Q: What does SevenNet-l3i5 (machine-learned potential) give for LiAgGa$_2$S$_4$ (space group I$\bar{4}$2m) ((001) plane strained biaxially by -1.2%)?
A: The volume per atom is 21 Å3/atom.

Q: What does MACE-MPA-0+D3(BJ) (machine-learned potential) give for C$_5$N$_4$ (space group R3c) (P = 1.5 GPa)?
A: The volume per atom is 13 Å3/atom.

Task: estimate the HSE06 result for MnAlSn (space group I4mm).
Answer: volume per atom 15 Å3/atom

Q: What does HSE06 give for Sc$_3$GaN (space group P6$_3$/mmc)?
A: The volume per atom is 17 Å3/atom.

Q: What does PBEsol give for Mg$_2$HgO$_3$ (space group R$\bar{3}$m)?
A: The volume per atom is 12 Å3/atom.

Task: estimate the MACE-MPA-0 (machine-learned potential) result for Ba$_2$AlIn$_3$O$_8$ (space group P3).
Answer: volume per atom 19 Å3/atom

Experimentally, AgAlS2 (P3m1) has a volume of 18.14 Å³/atom (diffraction).
Q: What does PET-OMAD-S+D3(BJ) (machine-learned potential) give for AgAlS$_2$ (silver aluminum disulfide) (space group P3m1)?
A: The volume per atom is 17 Å3/atom.

Q: What does SCAN+rVV10 give for Ca$_2$SiF$_8$ (space group C2/m)?
A: The volume per atom is 12 Å3/atom.